Within GGA-PBEsol, LiSrHfBiO6 in F-43m is found to have a calculated Eg of 1.66 eV.
Within GW (G0W0 from PBE), MoAsBr in R3m (at 0.5 GPa) is found to have a calculated Eg of 0.67 eV.
ordered NaCl0.8Br0.2 in R-3m was studied in GGA-PBE, where its calculated Eg equals 4.31 eV.
ordered InP0.25As0.75 in Pmm2 was studied in r²SCAN, where its calculated Eg equals 0.28 eV.
Within HSE06@PBE, ZnHgSSe in R3m (+1% uniaxial deformation along [11-20]) is found to have a calculated Eg of 1.19 eV.
δ-titanium(II) hydride in Fm-3m (at 4.5 GPa) was studied in BLYP, where its calculated Eg equals 0.00 eV. In the lab, TiH2 (Fm-3m) at ambient pressure shows a band gap of 0 eV (metallic, no gap).
Within GGA-PBE, mawbyite (H2PbFe2As2O10) (-3% biaxial strain parallel to (100), zero out-of-plane strain) is found to have a calculated Eg of 0.00 eV.
Within revPBE, aluminium nitride is found to have a calculated Eg of 4.25 eV. As measured, it has a band gap of 6.02 eV.
HgF in I4/mmm was studied in PBEsol+D3(BJ), where its calculated Eg equals 1.17 eV.
pentafluorophosphorane in P63/mmc (under +6.75% shear between [1-100] and [0001]) was studied in HSE06@PBE, where its calculated Eg equals 10.09 eV.
Within HSE06@PBE, Na2LaYO4 in C2/m (-2% uniaxial deformation along [100]) is found to have a calculated Eg of 5.60 eV.
Within B3LYP, NaLiGa2Se4 in C2221 (+1% uniaxial strain along [010]) is found to have a calculated Eg of 3.18 eV.
ordered GeS0.5Se0.5 in Pmn21 (+3% (010) biaxial strain) was studied in DFT-LDA, where its calculated Eg equals 1.04 eV. Experimentally, unstrained GeS0.5Se0.5 (alloy, Pnma) has a band gap of 1.38 eV (polarised absorption and photoreflectance).
Within DFT-LDA, Cd2SiO4 in Pbam is found to have a calculated Eg of 1.00 eV.
Within GGA-PBEsol, high quartz (silicon(IV) oxide) (+1.5% (10-10) biaxial strain) is found to have a calculated Eg of 5.41 eV. Experimentally, unstrained SiO2 (amorphous) has a band gap of 8.9 eV (approximate).
Within HSE, PbGeSSe in Pmn21 (+1.5% shear strain between [001] and [100]) is found to have a calculated Eg of 0.63 eV.
Zn4SnSiO8 in F-43m (under +2.4% shear between [110] and [001]) was studied in WC, where its calculated Eg equals 1.50 eV.
Within GGA-PBEsol, CoNi2Cu2 in R3m (-0.75% (0001) biaxial strain) is found to have a calculated Eg of 0.00 eV.
Within GW (G0W0 from PBE), YGaAlN3 in P3m1 (at the lattice parameters of YScAlN3) is found to have a calculated Eg of 1.76 eV.
Within HSE06@PBE, Ta3O7F in Cmmm is found to have a calculated Eg of 4.06 eV.
Within HSE06@PBE, Pb2ZrHfO6 in P4/mmm is found to have a calculated Eg of 3.51 eV.
AgLiCl2 in R-3m (-1% uniaxial deformation along [0001]) was studied in GGA-PBEsol, where its calculated Eg equals 2.43 eV.
Within PW91, CuBiSeTe in R3m is found to have a calculated Eg of 0.28 eV.
Cs2ScTlCl6 in Fm-3m was studied in HSE, where its calculated Eg equals 4.55 eV.